DFT results

* orthorhombic chromium monoboride (130) surface: r²SCAN surface energy 3.23 J/m²
* Ge2 Mg1 Ni1 O6 [C2/c]: a learned potential, on slabs that it relaxed and DFT didn't ⟨γ⟩_Wulff (MLIP-relaxed slabs, not DFT-relaxed) 1.25 J/m², fractional contribution of the dominant facet family to the Wulff surface area, using MLFF-relaxed rather than DFT-relaxed slabs 46 %, equilibrium morphology flatness from MLFF-optimised slabs without DFT re-optimisation 1.2, Wulff shape elongation (MLIP-relaxed slabs, no DFT relaxation) 1.249, Wulff shape sphericity (MLIP-relaxed slabs, no DFT relaxation) 0.90
* Hg8Se7S [F-43m], (211) surface: r²SCAN surface energy 0.21 J/m²
* N1 Ti3 Zn2 (211) surface [P4_132]: r2SCAN+rVV10 surface energy 2.37 J/m²
* In31 Nb1 Se32 Te16 [Cm]: r2SCAN+rVV10 calculated density 5.04 g/cm^3, formation energy with respect to competing phases 37 meV atom⁻¹, cohesive energy 3.26 eV/atom
* ZrAl4C4 [P-3m1]: PBEsol enthalpy of formation -0.28 eV/atom
* C5H8O4 [P2_1/c]: r2SCAN+rVV10 calculated band-gap energy 3.45 eV
* Ca3TeO6 [R-3], (01-12) surface: r²SCAN (remark: on (01−12), with the saddle 0.02 eV below the gas) r2SCAN activation energy for H2 dissociation from the gas phase 0 eV
* Ge1 Te2 Th3 [Fddd]: r2SCAN+rVV10 calculated density 9.34 g/cm^3, formation energy with respect to competing phases 21 meV atom⁻¹, cohesive energy 5.88 eV/atom, total density of states (TDOS) at E_F 0.62 per eV per atom
* Rb1 Se2 Y1 [P6_3/mmc]: r²SCAN magnetic moment 0.00 μB per atom
* calcite-type TiBO3 [R-3c], (01-12) surface: r²SCAN surface energy 1.08 J/m²
* Ga1 N1 Y3 [Pm-3m]: r2SCAN+rVV10 enthalpy of formation -1.16 eV/atom
* F6 Hg3 O2 Si1 [P-3m1]: HSE06+D3 magnetic moment 0.00 μB per atom
* O8 Rb3 Sc1 V2 [P-3m1]: r²SCAN bulk modulus B 57 GPa
* hP12-WB2 [P63/mmc]: r²SCAN enthalpy of formation -0.33 eV/atom
* Ca2PtN2 [I4/mmm]: r²SCAN enthalpy of formation -0.87 eV/atom
* Ag1 F8 O24 S8 Tl7 [Cm]: HSE06 calculated band-gap energy 5.99 eV
* AgCuSe2 [P21/c], (100) surface: r²SCAN (remark: perhaps lowered by a distortion) surface energy 0.29 J/m²
* Au3 Bi1 Ca4 [Pmm2]: r2SCAN+rVV10 magnetic moment 0.00 μB per atom
* AgPtO2 [P2/m]: HSE06 calculated smallest valence-to-conduction band separation at the same k-point 2.10 eV
* BaZnOS [Cmcm]: r²SCAN hydrogenic donor binding energy 41.5 meV, donor Bohr radius 11.5 Å, ε_static (point-charge screening) 15.0
* Cu1 Er2 Ni1 [Amm2]: r²SCAN atomic volume 19.7 Å^3/atom
* Cu4 In1 Mg1 (100) surface [F-43m]: r²SCAN surface energy 1.31 J/m²
* CaTi3O7 [Pnma], start: r²SCAN: GW (G₀W₀@r2SCAN) calculated band-gap energy 5.76 eV
* Al4 Bi2 Ge2 Mn13 O28 [C2/m]: r2SCAN+U surface oxygen vacancy formation energy 4.30 eV
* Ag2SiO3 (silver metasilicate) [P2_12_12_1]: r²SCAN electron DOS mass 0.51 m₀, DOS effective mass m_d* for holes 3.73 m₀, minimum interband spacing to the next-higher band over near-edge electron states 1.45 eV, minimum directional electron effective mass 0.43 m₀, maximum directional electron effective mass 0.62 m₀, abs(E_c↑ − E_c↓) 0.00 eV
* Co5 Ga4 Mn1 (11-20) surface [R-3m], slab: large: RPBE RPBE adsorption energy of C 1.73 eV
* Bi1 F48 Pb7 Rb24 [P1]: HSE06 calculated band-gap energy 1.54 eV
* ScHf [P-6m2], (20-21) surface: PBEsol surface energy 1.67 J/m²
* Ag4 S5 Te1 [Cm]: r2SCAN+rVV10 enthalpy of formation 0.04 eV/atom
* Cr1 O16 Sr1 Zr7 [P1]: r2SCAN0 calculated smallest valence-to-conduction band separation at the same k-point 5.30 eV, calculated density 5.49 g/cm^3, formation energy with respect to competing phases 56 meV atom⁻¹
* HfTiO4 (hafnium titanate) [Cmmm]: r²SCAN enthalpy of formation -3.50 eV/atom; vs expt.: HfTiO4 (orthorhombic alpha-PbO2 type, disordered, Pbcn): formation enthalpy -2034 kJ/mol (powder, 298 K, oxide-melt solution calorimetry with tabulated oxide enthalpies)